DFT results

Task: estimate the PET-OMat-S (machine-learned potential) result for CaZrC4 (P-1, No. 2) (P-1 ordering, 50% unlike pairs).
Answer: B_0 102 GPa

Task: estimate the MACE-MPA-0 (machine-learned potential) result for PbSnSTe (R3m, No. 160).
Answer: formation energy -0.41 eV atom⁻¹

As measured, unstrained WSe2 (P63/mmc) has a highest zone-centre phonon of 310 cm⁻¹ (resonant Raman scattering).
Q: What does PBE+D3(BJ) give for 2H-tungsten diselenide (under biaxial strain of +3.6% in the (0001) plane, other dimensions fixed) (remark: without LO-TO splitting)?
A: The top zone-centre optical mode is 294 1/cm.

As measured, HfO2 (P21/c) has a volume of 11.53 Å³/atom (diffraction).
Task: estimate the GGA-PBE result for rutile hafnia.
Answer: cell volume per atom 12.7 Å³ per atom

Task: estimate the r²SCAN result for Ga2AlP3 (I-4m2, No. 119) (-1.6% (001) biaxial strain).
Answer: cell volume per atom 20.2 Å³ per atom

Q: What does MACE-MPA-0 (machine-learned potential) give for HfZrVN3 (P-3m1, No. 164)?
A: The frequency of the lowest Γ-point optical mode (negative values denote imaginary frequencies) is 73.39 1/cm.

Task: estimate the HSE06@PBE result for BaSrZrSnO6 (F-43m, No. 216).
Answer: computed minimum direct band gap 6.071 eV

Q: What does PET-OMat-S (machine-learned potential) give for Ru3Ni (P-6m2, No. 187)?
A: The formation energy is 0.07 eV atom⁻¹.

Task: estimate the DFT-LDA result for YSc2B3N6 (C2, No. 5) (remark: doubtful).
Answer: m_h* (harmonic average over directions) 2.013 m_e

Q: What does GGA-PBEsol give for HfNF (F-43m)?
A: The ε_s is 27.2.

Q: What does GGA-PBE give for Ba3Y2S6 (I4/mmm, No. 139) (shear strain of +2.25% between the [100] and [001] directions)?
A: The computed electronic band gap is 1.68 eV.

Task: estimate the GGA-PBE result for Mo2CoS4 (C2/m, No. 12) (+2% (010) biaxial strain).
Answer: maximum first-shell Co–neighbour separation r_max 2.355 Å and (010) out-of-plane strain -1.159 %

Task: estimate the MEAM (force field) result for MnFeNi6 (P4/mmm, No. 123) (-1.2% (110) biaxial strain).
Answer: energy difference ΔE with respect to the unstrained lattice 3.449 meV per atom and average in-plane stress (σ_xx + σ_yy)/2 (tensile > 0) -4.134 GPa

Task: estimate the HSE result for Pb2ZrTiO6 (P4mm).
Answer: computed minimum direct band gap 3.929 eV

Q: What does GGA-PBEsol give for Pb2SeTe (P3m1, No. 156)?
A: The mass density is 6.671 g cm⁻³, the mean nearest-neighbour (NN) spacing is 3.006 Å, the length of lattice vector a is 5.286 Å, the lattice parameter c is 6.388 Å and the mean distance between the lead site and the 4 closest atoms is 3.053 Å.

Task: estimate the HSE06@PBE result for a sheet of InTe.
Answer: ionization energy 5.78 eV

Task: estimate the GGA-PBEsol result for TiSiO4 (P2) (+1.5% uniaxial strain along [001]) (remark: without LO-TO splitting).
Answer: top zone-centre optical mode 1120 1/cm

Task: estimate the MACE-MPA-0 (machine-learned potential) result for TaSi5C5Sn (Cm, No. 8).
Answer: formation energy 0.14 eV atom⁻¹

Task: estimate the LAK result for PtPd3Ge2Si2 (Pm, No. 6) (at 2 GPa).
Answer: computed electronic band gap 0.00 eV

In experiments on Ni0.5Pt0.5 (alloy, Fm-3m), the saturation moment per atom is 0.22 μB (average moment per atom).
Task: estimate the LAK result for NiPt (R-3m, No. 166).
Answer: net magnetization 0.65 μ_B/atom

Q: What does GGA-PBEsol give for Ga3NP2 (P3m1)?
A: The single-crystal elastic constant C44 is 50.07 GPa, the Poisson's ratio (Voigt–Reuss–Hill average) is 0.275, the H_V (empirical estimate) is 7.917 GPa, the longitudinal acoustic velocity (polycrystalline average) is 6.046 km s⁻¹, the transverse sound velocity v_t of the polycrystalline aggregate is 3.370 km s⁻¹ and the Θ_D (elastic) is 433.7 K.

Task: estimate the GGA-PBEsol result for LiAgFeTe2 (C2/m, No. 12) (at 6 GPa) (remark: not the ground state; doubtful).
Answer: b lattice parameter 7.580 Å

Task: estimate the MACE-MPA-0 (machine-learned potential) result for rhombohedral BaTiO3 (R3m) (+2% uniaxial strain along [0001], other dimensions held).
Answer: energy difference ΔE with respect to the unstrained lattice 3.270 meV per atom and applied uniaxial stress (σ > 0 for tension) 3.714 GPa

Q: What does r²SCAN give for TaSbO5 (Pmc21, No. 26)?
A: The formation energy is -2.26 eV atom⁻¹.

Q: What does GGA-PBEsol give for TiWCN (P3m1) (-3% uniaxial strain along [0001])?
A: The cell volume per atom is 9.8 Å³ per atom.

Q: What does PBE+D3(BJ) give for t-selenium (+1% (11-20) biaxial strain)?
A: The energy difference ΔE with respect to the unstrained lattice is 1.056 meV per atom and the average in-plane stress (σ_xx + σ_yy)/2 (tensile > 0) is 0.730 GPa.

Task: estimate the HSE06+D3(BJ) result for Hg2STe (P3m1, No. 156).
Answer: computed electronic band gap 0.00 eV

Experimentally, SrTiO3 (Pm-3m) has an electron mass of 1.5 mₑ (a cyclotron mass, at a low temperature, by quantum oscillations, on electron-doped single crystals).
Task: estimate the DFT-LDA result for SrTiO3 (STO) (R3m, No. 160).
Answer: effective mass of electrons 0.60 m_e

Task: estimate the DFT-LDA result for a two-dimensional (2D) nanosheet of Ca2CuO2Br2.
Answer: frequency of the lowest Γ-point optical mode (negative values denote imaginary frequencies) 61.07 1/cm

Task: estimate the MACE-MPA-0 (machine-learned potential) result for Mg2SnGeO6 (R3, No. 146).
Answer: B_0 150 GPa

Q: What does rVV10 give for InAl2B3N6 (P-6m2)?
A: The DOS within ~0.4 eV of E_F is 0.056 states/eV per atom.

Task: estimate the PET-OMat-S+D3(BJ) (machine-learned potential) result for HfSSe (P2/m, No. 10) (remark: without LO-TO splitting).
Answer: top zone-centre optical mode 314 1/cm